Calculated properties

Within DFT (PBE), 27R-CSi (+1.5% [1-100] uniaxial strain) is found to have a volume per atom of 11 Å³/atom. Experimentally, unstrained CSi (27-layer polytype, R3m) has a volume of 10.34 Å³/atom (diffraction).
CoRuSi$_2$ [P2$_1$, #4] (under biaxial strain of -4.5% in the (001) plane) was studied in PET-OMat-S (machine-learned potential), where its volume per atom equals 12 Å³/atom.
ClNa was studied in r2SCAN meta-GGA, where its volume per atom equals 22 Å³/atom. As measured, ClNa (Fm-3m) has a volume of 21.99 Å³/atom (293 K, diffraction).
GaInN$_3$Y [C2/m, #12] was studied in MACE-MPA-0 (machine-learned potential), where its volume per atom equals 13 Å³/atom.
Within PBE+D3(BJ), Nb2S2SeTe [P3m1] is found to have a volume per atom of 21 Å³/atom.
K2TaVO6 [Fm-3m] was studied in PBE+U, where its volume per atom equals 12 Å³/atom.
GaAlAsSb [R3m] was studied in MACE-MPA-0 (machine-learned potential), where its volume per atom equals 26 Å³/atom.
AlBN$_2$ [P-4m2, #115] (under biaxial strain of -1% in the (100) plane) was studied in PET-OMAD-S+D3(BJ) (machine-learned potential), where its volume per atom equals 8 Å³/atom.
Li2ScInI6 [Fm-3m] was studied in DFT (PBE), where its volume per atom equals 46 Å³/atom.
Within PBE+D3(BJ), 4H-S$_2$Sn is found to have a volume per atom of 23 Å³/atom.
Cs2ClBr [Fm-3m] was studied in r2SCAN meta-GGA, where its volume per atom equals 38 Å³/atom.
Within PET-OMAD-S (machine-learned potential), CaGa$_2$S$_4$ [Cccm, #66] (-0.75% [100] uniaxial strain) is found to have a volume per atom of 21 Å³/atom. When unstrained CaGa2S4 (P21/c) is measured, the volume is 22.55 Å³/atom (270 K, diffraction).
Within DFT (PBE), N$_2$TiW [P3m1, #156] is found to have a volume per atom of 10 Å³/atom.
Within revPBE+D3(BJ), CuAu-ordered GaInSb$_2$ [P-4m2, #115] is found to have a volume per atom of 32 Å³/atom.
Au$_2$Sr [P6/mmm, #191] (under biaxial strain of -1.5% in the (0001) plane) was studied in PBE+D3(BJ), where its volume per atom equals 25 Å³/atom. When unstrained Au2Sr (Imma) is measured, the volume is 24.15 Å³/atom (diffraction).
double perovskite Ba$_2$O$_6$OsZn (at 3 GPa) was studied in r2SCAN meta-GGA, where its volume per atom equals 13 Å³/atom.